Crystal, Space group, Method, Remark, Formation energy [eV per atom], expt.
C10H8BrNO2S, P-1, SevenNet-0+D3(BJ) (machine-learned potential), doubtful: it relaxed to a cell whose proportions differ from the given one's by over 8%, -0.1, -
TaMo3, Fm-3m, r2SCAN meta-GGA, -, -0.1, -
Ti5ZnSi2, I4/mmm, BEEF-vdW, doubtful: it includes the strain energy of another functional's geometry, -0.3, -
HgPb4SSe4, R3m, PET-MAD-S 1.6 (machine-learned potential), -, -0.4, -
BaSi2, P4332, LAK, doubtful: it includes the strain energy of another functional's geometry, -0.3, "BaSi2 (Pnma): formation enthalpy = -140 kJ/mol (powder, Knudsen effusion vapour pressures)"
BaP, P-6m2, DFT-LDA, -, -1.0, -
ScCu2GeP, I4mm, optB88-vdW, doubtful: it includes the strain energy of another functional's geometry, -0.4, -
Co5Pt2Ni, R3m, r2SCAN meta-GGA, -, 0.0, -
NbRu, P4/nmm, MS-B86bl, -, -0.1, -
Al3BP3Sb, Amm2, GGA-PBEsol, -, -0.3, -
MoCo4Al5, P4/mmm, HSE06 hybrid DFT, doubtful: it includes the strain energy of another functional's geometry, -0.4, -
Zr2Ta3Cr, R-3m, GGA-PBEsol, -, 0.0, -